When TaMo3S6Se2 (Pm) (+2% biaxial strain in the (001) plane) is calculated with PBE+D3(BJ), the volume is 18.8 Å^3/atom.
When Sn₂C (I4₁/amd) is calculated with PBEsol, the volume is 17.7 Å^3/atom.
When Ti2AgCu (P4mm) (-0.75% biaxial strain in the (001) plane) is calculated with r2SCAN, the volume is 15.4 Å^3/atom.
We ran r2SCAN on Ti₃Mo₃Al₂C₄ (P3m1) (at 5 GPa) and found that its volume is 12.1 Å^3/atom.
When NbMo (Cmmm) (+3% biaxial strain in the (100) plane) is calculated with PBEsol, the volume is 16.9 Å^3/atom.
When Ta₃WO₈ (P2/m) is calculated with SevenNet-l3i5 (machine-learned potential) (remark: doubtful: it relaxed to a cell whose proportions differ from the given one's by over 8%), the volume is 12.2 Å^3/atom.
We ran PBEsol on Ta3VC4 (Cmmm) and found that its volume is 10.5 Å^3/atom.
When Heusler VFe₂Al is calculated with LDA, the volume is 10.9 Å^3/atom.
We ran SevenNet-l3i5 (machine-learned potential) on Zr₂N₂O (I4/mmm) and found that its volume is 18.3 Å^3/atom.
We ran SevenNet-0 (machine-learned potential) on AuAlO₃ (C2/c) and found that its volume is 11.6 Å^3/atom.
When Pb5S4Se (C2/m) is calculated with PBE, the volume is 27.7 Å^3/atom.
We ran MACE-MPA-0 (machine-learned potential) on rock-salt indium(III) nitride and found that its volume is 12.9 Å^3/atom. In experiments on InN (P63mc), the volume is 15.39 Å³/atom (diffraction).
We ran SevenNet-l3i5 (machine-learned potential) on ScCu2InO4 (P-3m1) and found that its volume is 13.6 Å^3/atom.
We ran MACE-MPA-0 (machine-learned potential) on ScAl₃O₆ (R3) (-0.5% equibiaxial strain in (0001)) and found that its volume is 9.4 Å^3/atom.
We ran PBE on CuNbO₃ (R3̄c) and found that its volume is 11.3 Å^3/atom. Experiment gives CuNbO3 (C2/m) a volume of 13.54 Å³/atom (diffraction).
We ran GFN1-xTB (tight binding) on Sn (tin) (I4/mmm) and found that its volume is 36.2 Å^3/atom. In experiments on Sn (I41/amd), the volume is 27.05 Å³/atom (diffraction).
We ran PBE on rock-salt hafnium monocarbide (Fm3̄m) and found that its volume is 12.5 Å^3/atom.
When Ni (nickel) is calculated with SCAN, the volume is 10.4 Å^3/atom. Experiment gives Ni (Fm-3m) a volume of 10.94 Å³/atom (diffraction).
When CdZnTe2 (R3m) is calculated with PBE, the volume is 32.8 Å^3/atom.
When Cd₂ZnF₆ (Immm) is calculated with rev-vdW-DF2, the volume is 12.5 Å^3/atom.
When CuAl2-type Zr₂Ni is calculated with CHGNet 0.3.0 (machine-learned potential), the volume is 18.6 Å^3/atom. When it is measured, the volume is 18.32 Å³/atom (diffraction).
When RbScTa2O6 (I-42m) is calculated with PBEsol, the volume is 12.2 Å^3/atom.
When LiGaAsCl (I2₁2₁2₁) is calculated with PBE (remark: doubtful), the volume is 23.6 Å^3/atom.
We ran PBEsol on RuCo2NiSi8 (C2/m) (at 12 GPa) and found that its volume is 12.5 Å^3/atom.